{"formula": "Cd2Si2Bi3Sb", "sg": "C2", "xc": "TM", "remark": "doubtful: this method may have relaxed the cell to another structure than the given one", "volume [Å³ per atom]": 31}
{"formula": "trigonal Ga2AlPAs2", "sg": "P3m1", "case": "at 4 GPa", "xc": "GFN1-xTB (tight binding)", "volume [Å³ per atom]": 22}
{"formula": "monoclinic Ag2H6N2IBr", "sg": "Pm", "xc": "DFT-r2SCAN", "volume [Å³ per atom]": 15}
{"formula": "orthorhombic PbHg2ZnTeS3", "sg": "Pmm2", "xc": "PET-MAD-S 1.6+D3(BJ) (machine-learned potential)", "volume [Å³ per atom]": 28}
{"formula": "orthorhombic niobium silicide Nb5Si", "sg": "Cmmm", "xc": "DFT-r2SCAN", "volume [Å³ per atom]": 17}
{"formula": "tetragonal Fe-Pt-Ni compound FePt2Ni", "sg": "P4/mmm", "case": "-2.25% uniaxial strain along [001]", "xc": "EAM (force field)", "volume [Å³ per atom]": 13}
{"formula": "orthorhombic Rh3Pd3Zn3InGa2", "sg": "Cmm2", "case": "at 2 GPa", "xc": "DFT-PBEsol", "volume [Å³ per atom]": 14}
{"formula": "orthorhombic In3AlP3Sb", "sg": "Pmm2", "case": "+3% biaxial strain in the (100) plane", "xc": "revTPSS", "volume [Å³ per atom]": 28}
{"formula": "orthorhombic GaAl3N3P", "sg": "Amm2", "case": "at 5 GPa", "xc": "BEEF-vdW", "volume [Å³ per atom]": 13}
{"formula": "trigonal magnesium silver chloride MgAgCl3", "sg": "P-31m", "case": "-1.2% biaxial strain in the (11-20) plane", "xc": "DFT-r2SCAN", "volume [Å³ per atom]": 23}
{"formula": "B19 TiPt", "case": "-2% biaxial strain in the (001) plane", "xc": "SCAN+rVV10", "volume [Å³ per atom]": 15, "experimental value": "unstrained TiPt (Pm-3m): volume 16.26 Å³/atom (diffraction)"}
{"formula": "monoclinic Na2HPS4", "sg": "Cm", "xc": "DFT-PBEsol", "volume [Å³ per atom]": 22}
{"formula": "TaRu2Sb", "sg": "P4/mmm", "xc": "DFT-r2SCAN", "volume [Å³ per atom]": 16}
{"formula": "tetragonal Ir-In compound IrIn6", "sg": "P4/mmm", "xc": "HISS", "volume [Å³ per atom]": 24}
{"formula": "ZnRu2B2", "sg": "P4/mbm", "xc": "DFT-PBEsol", "volume [Å³ per atom]": 10}
{"formula": "hexagonal Ca-Pt compound CaPt5", "sg": "P6/mmm", "xc": "DFT-PBEsol", "volume [Å³ per atom]": 18}
{"formula": "V3B4", "sg": "Immm", "xc": "DFT-HSE06", "volume [Å³ per atom]": 8, "experimental value": "volume 8.62 Å³/atom (295 K, diffraction)"}
{"formula": "TaCo2Al3", "sg": "P4/mmm", "xc": "DFT-r2SCAN", "volume [Å³ per atom]": 13}
{"formula": "hexagonal aluminum antimonide AlSb", "sg": "P63/mmc", "case": "+2% biaxial strain in the (0001) plane", "xc": "rMS-RPBEl", "volume [Å³ per atom]": 24, "experimental value": "unstrained AlSb (F-43m): volume 28.86 Å³/atom (diffraction)"}
{"formula": "orthorhombic cadmium zinc sulfide CdZn2S3", "sg": "Cmc21", "xc": "DFT-PBEsol", "volume [Å³ per atom]": 21}
{"formula": "monoclinic GaAl2N2As", "sg": "P21", "xc": "DFT (LDA)", "volume [Å³ per atom]": 13}
{"formula": "Au3Sn6BiSb2", "sg": "C2/m", "case": "-1.5% uniaxial strain along [001]", "xc": "DFT-PBEsol", "volume [Å³ per atom]": 25}
{"formula": "VIr2Zn", "sg": "P4/mmm", "case": "+1% biaxial strain in the (001) plane", "xc": "DFT-PBEsol", "volume [Å³ per atom]": 14}
{"formula": "tetragonal lead cadmium selenide PbCdSe2", "sg": "P4/nmm", "xc": "DFT-PBEsol", "volume [Å³ per atom]": 26}
{"formula": "orthorhombic MgSi2O5", "sg": "Cmcm", "xc": "r²SCAN+rVV10", "volume [Å³ per atom]": 9}
{"formula": "Ta4Cr", "sg": "R-3m", "xc": "DFT-r2SCAN", "volume [Å³ per atom]": 17}
{"formula": "CrB-type TaB", "case": "+0.8% biaxial strain in the (001) plane", "xc": "TM", "volume [Å³ per atom]": 11, "experimental value": "unstrained TaB (Cmcm): volume 11.21 Å³/atom (diffraction)"}
{"formula": "monoclinic scandium oxide ScO2", "sg": "C2/m", "case": "+3% uniaxial strain along [100]", "xc": "optB88-vdW", "volume [Å³ per atom]": 11}
{"formula": "ReMoS4", "sg": "Amm2", "xc": "optB88-vdW", "volume [Å³ per atom]": 18}
{"formula": "monoclinic SiGe9", "sg": "Cm", "xc": "DFT-HSE06", "volume [Å³ per atom]": 23}
{"formula": "GaInAsSb", "sg": "P3m1", "case": "+1.5% biaxial strain in the (11-20) plane", "xc": "rVV10", "volume [Å³ per atom]": 31}
{"formula": "RuCuIn", "sg": "P4/nmm", "xc": "DFT-r2SCAN", "volume [Å³ per atom]": 15}